| formula | symmetry | case | theory | remark | result | expt. |
|---|---|---|---|---|---|---|
| Hf2S10VZr2 | No. 12 | neutral S_i defect, supercell size: 30 atoms, reference: pure elements | rVV10 | - | formation energy 1.04 eV | - |
| MgPt2Y | No. 123 | - | BLYP | doubtful | mean Fermi velocity 6.403 10⁵ m/s | - |
| HNaSb2Sr3 | No. 71 | (100) slab, 9.4 Å slab | HISS | - | theoretical smallest direct gap 0.535 eV | - |
| VW4Si3 | I4/mcm | (101) surface, 10.7 Å film | MS-PBEl | - | density of states within about 0.2 eV of the Fermi level 0.702 states/eV per atom | - |
| PdTiZr | No. 129 | Sc_Zr defect, substituted fraction x = 1/8 | DFT (r2SCAN) | - | density of states within about 0.4 eV of the Fermi level 0.787 states/eV per atom | - |
| B2TiW | No. 38 | neutral Ti_W defect, supercell size: 28 atoms, reference: pure elements | r2SCAN+rVV10 | doubtful: it includes the strain energy of another functional's geometry | formation energy -0.74 eV | - |
| Ge2LaRh | No. 63 | (001) slab, 4.3 Å slab | DFT (r2SCAN) | - | theoretical band gap 0.00 eV | - |
| Mg2Y3In | P4/mmm | (110) surface, 10.6 Å film | AM05 | - | work function 3.06 eV | - |
| CoPPd | No. 129 | Rh_Co defect, substituted fraction x = 1/8 | AM05 | - | density of states within about 0.4 eV of the Fermi level 0.297 states/eV per atom | - |
| U4SbPN4 | Cmmm | - | SevenNet-l3i5 (machine-learned potential) | - | formation energy -1.25 eV/atom | - |
| BaPdIn | C2/m | (001) surface, 17.1 Å film | DFT (r2SCAN) | - | mean distance to the nearest neighbour 2.810 Å; distance between the film's outermost nuclei 15.46 Å; shortest distance between two atoms 2.701 Å | - |
| Ni4Au2Si7 | - | (001) film, about 8 Å thick, with Pd for the outermost Ni | TM | - | work function 4.91 eV | - |
| Ge2Mg2SeS2Te | Cm | - | PET-MAD-S 1.6 (machine-learned potential) | - | shear modulus (Hill average) 29.57 GPa; Young's modulus (Hill average) 73.27 GPa; highest zone-centre vibration of the computed cell 278.2 cm⁻¹; energy of mixing from Ge2Mg2S3Te and Ge2Mg2Se3Te in the Cm structure 4.800 meV/atom; Poisson's ratio (Hill average) 0.239; longitudinal speed of sound in a polycrystal 4.452 km/s | - |
| AgAlS2 | No. 156 | In_Ag defect, substituted fraction x = 1/9 | GW (G₀W₀@r2SCAN) | - | theoretical widest gap near the Fermi level 1.939 eV; theoretical gap between filled and empty levels 1.939 eV | undoped AgAlS2 (I-42d): band gap = 3.13 eV (single crystal, room-temperature gap) |
| As2B4PSb | No. 160 | (11-20) slab, 6.8 Å slab | DFT (r2SCAN) | - | theoretical band gap 0.62 eV | - |
| Bi3SbSn3 | No. 2 | neutral V_Sn defect (site 2 of 3), 28-atom simulation cell | hybrid DFT (HSE06) | - | density of states within about 0.4 eV of the Fermi level 0.468 states/eV per atom | - |
| Hf2N2Se | No. 71 | (100) slab, 12.4 Å slab | HISS | - | electron affinity 2.91 eV | - |
| AuRu2Sc3 | No. 123 | - | DFT (PBEsol) | - | bulk modulus 142 GPa | - |
| Cu2Sb-type MnAlGe | P4/nmm | - | PBEsol+DMFT | - | largest lasting moment of a d shell in the paramagnet 2.113 μB; largest instantaneous moment of a d shell 2.688 μB | - |
| BaSi2Zn2 | No. 139 | neutral Si_Zn defect, 25-atom simulation cell | DFT (r2SCAN) | - | density of states within about 0.4 eV of the Fermi level 0.218 states/eV per atom | - |
| Ba3Ga2Si4 | No. 12 | Cu_Ga defect, substituted fraction x = 1/6 | MACE-MPA-0 (machine-learned potential) | - | substitution energy -0.05 eV | - |
| VTe2 | R3m | sheet, 4 layers | r2SCAN+D3(BJ) | - | largest spin moment on one atom 1.240 μB | - |
| ordered Sn0.5Ge0.5Se | No. 8 | - | DFT-LDA | - | theoretical widest gap near the Fermi level 0.288 eV; theoretical gap between filled and empty levels 0.288 eV | - |
| CaAgZnSi2 | I-4m2 | Cd substituting for Ag, 1 in 5 | vdW-DF3-opt2 | doubtful: it includes the strain energy of another functional's geometry | substitution energy 0.51 eV | - |